{"formula": "CdPbSb2As4P8", "sg": "Pnma", "xc": "DFT-r2SCAN", "mean atomic volume [Å3/atom]": 25.3}
{"formula": "BaAl2H8", "sg": "R-3m", "xc": "DFT-r2SCAN", "mean atomic volume [Å3/atom]": 13.2}
{"formula": "Bi2Sn3Se6", "sg": "Cmcm", "xc": "DFT-r2SCAN", "mean atomic volume [Å3/atom]": 28.9}
{"formula": "calcite-type ScBO3", "sg": "R-3c", "xc": "DFT-r2SCAN", "mean atomic volume [Å3/atom]": 10.0, "lab value": "volume 9.93 Å³/atom (diffraction)"}